Calculated properties

We ran DFT-r2SCAN on CoGe₂ (cobalt digermanide) (I4/mcm) and found that its E_form is 0.06 eV per atom.
When FeTiTe (F-43m) is calculated with the RPA on a second structure type (on r2SCAN's orbitals), the relative energy ΔE of the ZrBeSi structure type (RPA) is 456 meV/atom and the abs(ΔE_RPA) vs. the ZrBeSi-type phase is 456 meV/atom.
We ran r2SCAN+U on Ti3O5 (C2/m) and found that its volume per atom is 11.2 A^3/atom. When Ti3O5 (C2/m) is measured, the volume is 10.93 Å³/atom (diffraction).
We ran DFT-r2SCAN on LaPtSb (F-43m) and found that its maximum longitudinal piezoelectric constant e_33 is 0.25 C m⁻², its highest longitudinal piezoelectric charge constant is 7.2 pC/N, its maximum longitudinal piezoelectric voltage coefficient is 38.0 mV m/N, its maximum shear piezoelectric coefficient is 12.5 pC/N, its hydrostatic piezoelectric strain constant is 0.0 pC/N and its maximum thickness-extensional electromechanical coupling k_t² is 0.3 %.